First-principles data

At the r²SCAN level, Ba3Zr2Se2S5 [P42/mnm] shows a volume of 28 Å³ per atom. At the r2SCAN+rVV10 level, GdLu2Al5O12 [I4122] shows a volume of 11 Å³ per atom. At the r²SCAN level, BaSiC3 [P6/mmm] shows a volume of 16 Å³ per atom. At the PBEsol level, Hf8Ti8C7N8 [R-3m] shows a volume of 11 Å³ per atom. At the r²SCAN level, Be11PdSe12 [P321] shows a volume of 18 Å³ per atom. According to r2SCAN+rVV10, NaSrGeSe [P-42m] has a volume of 28 Å³ per atom. According to r²SCAN, LiMgGaP2 [Fdd2] has a volume of 19 Å³ per atom. According to r2SCAN+rVV10, HoInTe2 [R-3m] has a volume of 33 Å³ per atom. According to r2SCAN+rVV10, Si6Se [I-4m2] has a volume of 21 Å³ per atom. According to r2SCAN+rVV10, Sn2SeS [R3m] has a volume of 27 Å³ per atom. At the HSE06 level, CuZnGeO4 [C2221] shows a volume of 10 Å³ per atom. According to r2SCAN+rVV10, Hf2S [P63/mmc] has a volume of 19 Å³ per atom. According to HSE06, TiO2-II [Pbcn] has a volume of 10 Å³ per atom. Experiment gives TiO2 (P42/mnm) a volume of 10.40 Å³/atom (diffraction). At the HSE06+D3 level, CaCdIn(OH)S3 [R3m] shows a volume of 17 Å³ per atom. At the rev-vdW-DF2 level, Hf2Te3 [P-4m2] shows a volume of 26 Å³ per atom. At the r²SCAN level, ZnGa19Nb4PO40 [P1] shows a volume of 11 Å³ per atom. At the HSE06 level, ScIn2(BO3)3 [P-3c1] shows a volume of 10 Å³ per atom. According to r²SCAN, La2CdAs2P2 [P-1] has a volume of 25 Å³ per atom. At the r2SCAN+U+rVV10 level, Ni3(Se2O7)(SeO4)2 [Cmcm] shows a volume of 12 Å³ per atom. According to r²SCAN, TiVGe [P4/nmm] has a volume of 15 Å³ per atom. At the r²SCAN level, Ca3(PO4)2 [P21/c] shows a volume of 13 Å³ per atom. In the lab, Ca3(PO4)2 (R-3m) shows a volume of 11.42 Å³/atom (diffraction). At the r2SCAN+rVV10 level, Ba19Se21 [P-1] shows a volume of 36 Å³ per atom. At the r²SCAN level, K3Ta8Te4Se6S6 [P-6m2] shows a volume of 26 Å³ per atom. At the r²SCAN level, Sc8C2N3 [C2/m] shows a volume of 15 Å³ per atom.